DFT results

Compound; Symmetry; System; experiment; Theory; Remark; Result
A-type Pr2O3; P-3m1; using the r²SCAN-relaxed structure; -; G0W0 from PBE; 4f levels left out; theoretical lowest direct bandgap 5.89 eV
Nb2SnC MAX phase; -; -; bulk modulus 180 GPa (MAX phase); B3LYP; -; bulk modulus B_0 163 GPa
cubic Ba2ZnWO6; Fm-3m; -; -; DFT-r2SCAN; -; formation energy per atom -2.71 eV atom⁻¹
Be3Mn4Si3O12S; P-43n; -; -; optB86b-vdW; -; "G_iso 41.9 GPa; tensile modulus (isotropic) 112 GPa; aggregate Poisson's ratio 0.339; single-crystal elastic constant C11 158 GPa; single-crystal elastic constant C12 95.0 GPa; single-crystal elastic constant C13 95.0 GPa"
orthorhombic Cs2HgSn3S8; P2_12_12_1; -; band gap 2.72 eV (orthorhombic); HSE06+D3; -; theoretical lowest direct bandgap 2.62 eV
orthorhombic perovskite AgNbO3; Pbcm; -; -; DFT-r2SCAN; -; formation energy per atom -2.08 eV atom⁻¹
witherite (BaCO3); -; -; a = 6.436, b = 5.31, c = 8.912 Å (298 K, diffraction, on the paper's own axes); HSE06+D3; -; "a 6.332 Å; b lattice parameter 5.293 Å; length of lattice vector c 8.865 Å"
sulvanite Cu3NbSe4; P-43m; using the r²SCAN-relaxed structure; smallest direct gap 2.45 eV (powder, optical absorption); DFT-HSE06; -; theoretical lowest direct bandgap 2.74 eV
tetragonal Ba9SrTi10O30; P4; -; -; DFT (LDA); of the electrons alone, at long wavelengths; "refractive index (RI) 2.53; birefringence Δn 0.0921"
antifluorite Na2Se; Fm-3m; on the r2SCAN+rVV10 structure; -; r²SCAN0; -; theoretical band gap 4.02 eV
L21 Mn2VGa; -; -; volume 14.15 Å³/atom (diffraction); DFT-PBEsol; -; atomic volume 11.8 A^3/atom
Mg2Pb; Fm-3m; on the r2SCAN structure; -; DFT-HSE06; -; theoretical band gap 0.23 eV
tetragonal CoF2; P4_2/mnm; -; shear modulus 37.71 GPa (rutile, 298 K, Hill average from single-crystal elastic constants, ultrasonic pulse), Poisson's ratio 0.347 (rutile, 298 K, Hill average from single-crystal elastic constants, ultrasonic pulse); B3LYP; -; "G_iso 34.4 GPa; tensile modulus (isotropic) 93.1 GPa; aggregate Poisson's ratio 0.353; single-crystal elastic constant C11 118 GPa; single-crystal elastic constant C12 99.4 GPa; single-crystal elastic constant C13 82.5 GPa"
monoclinic Rb2Zn3(SeO3)4; P2_1/c; -; volume 17.32 Å³/atom (293 K, diffraction); PBE0; -; atomic volume 18.4 A^3/atom
rhombohedral Bi2Te3; R-3m; -; static permittivity 290 (in the basal plane); revPBE; it relaxed far from the starting structure; static k value 48.1
orthorhombic GdMnO3; -; -; a = 5.318, b = 5.866, c = 7.431 Å (orthorhombic distorted perovskite (Pbnm), single crystal, Pbnm setting, on the paper's own axes); DFT-HSE06; -; "a 5.904 Å; b lattice parameter 7.389 Å; length of lattice vector c 5.329 Å"
α-LiIO3; -; -; static permittivity 6.6 (for longitudinal-wave transducer element); revPBE; -; static k value 7.7
perovskite NaOsO3; -; -; -; vdW-DF3-opt2; -; "G_iso 91.8 GPa; tensile modulus (isotropic) 231 GPa; aggregate Poisson's ratio 0.261; single-crystal elastic constant C11 285 GPa; single-crystal elastic constant C12 73.2 GPa; single-crystal elastic constant C13 148 GPa"
monoclinic WCl4; C2/m; -; a = 11.782, b = 6.475, c = 8.062 Å (single crystal, single-crystal X-ray diffraction, on the paper's own axes); DFT-PBEsol; -; "a 12.242 Å; b lattice parameter 6.403 Å; length of lattice vector c 8.386 Å; lattice angle β 130.93 deg"
A15 Zr3Au; Pm-3n; -; a = 5.482 Å (A15); DFT-HSE06; -; a 5.503 Å
Hg3Se2Br2; C2/m; on the r2SCAN+rVV10 structure; band gap 2.22 eV (direct); G0W0 and the Wannier-Mott model, for the lowest exciton, which may be dark or indirect; estimated for the indirect exciton, with the direct one at 2.75 eV, and with the binding by the Wannier–Mott model; theoretical optical energy gap 2.62 eV
orthorhombic Co2SiO4; Pnma; -; shear modulus 62 GPa (ultrasonic resonance), Poisson's ratio 0.317 (300 K, isotropic aggregate average, from elastic constants); DFT-PBEsol; -; "G_iso 54.2 GPa; tensile modulus (isotropic) 145 GPa; aggregate Poisson's ratio 0.337; single-crystal elastic constant C11 178 GPa; single-crystal elastic constant C12 97.9 GPa; single-crystal elastic constant C13 132 GPa"
orthorhombic BaAg2SnS4; I222; -; volume 24.78 Å³/atom (diffraction); DFT-HSE06; -; atomic volume 25.8 A^3/atom
CsCl-type RhGa; -; -; volume 13.55 Å³/atom (diffraction); DFT-PBEsol; -; atomic volume 13.4 A^3/atom
cubic Ba4Au3Ge20; Pm-3n; -; -; revPBE; -; formation energy per atom -0.32 eV atom⁻¹
Ti2AlN MAX phase; -; -; shear modulus 124 GPa (MAX phase, hexagonal), Young's modulus 277 GPa (ultrasonic pulse echo), Poisson's ratio 0.18 (MAX phase, hexagonal); r²SCANh; -; "G_iso 136 GPa; tensile modulus (isotropic) 324 GPa; aggregate Poisson's ratio 0.193; single-crystal elastic constant C11 359 GPa; single-crystal elastic constant C12 76.4 GPa; single-crystal elastic constant C13 97.0 GPa"
trigonal Cs3Sb2Cl9; P321; at the r2SCAN+rVV10 geometry; Cs3Sb2Cl9 (orthorhombic beta phase, Pnma): optical gap 2.98 eV (UV-vis diffuse reflectance); evGW0; -; theoretical lowest direct bandgap 4.18 eV
tetragonal TmNi2B2C; I4/mmm; -; -; vdW-DF3-opt2; -; atomic volume 10.5 A^3/atom
tetragonal WSi2; I4/mmm; -; a = 3.212, c = 7.88 Å (tetragonal); optB86b-vdW; -; "a 3.223 Å; length of lattice vector c 7.853 Å"
orthorhombic BiTaO4; -; -; a = 5.638, b = 11.773, c = 4.961 Å (diffraction, on the paper's own axes); PBE+D3; -; "a 5.689 Å; b lattice parameter 11.797 Å; length of lattice vector c 4.992 Å"
langasite-type Ca3Ga3TaSi2O14; -; -; a = 8.098, c = 4.977 Å (single crystal, 100 K, single-crystal X-ray diffraction); PBE+D3; -; "a 8.129 Å; length of lattice vector c 4.996 Å"
rhombohedral Sb2Te3; -; -; volume 31.97 Å³/atom (302 K, diffraction); DFT-HSE06; -; atomic volume 34.1 A^3/atom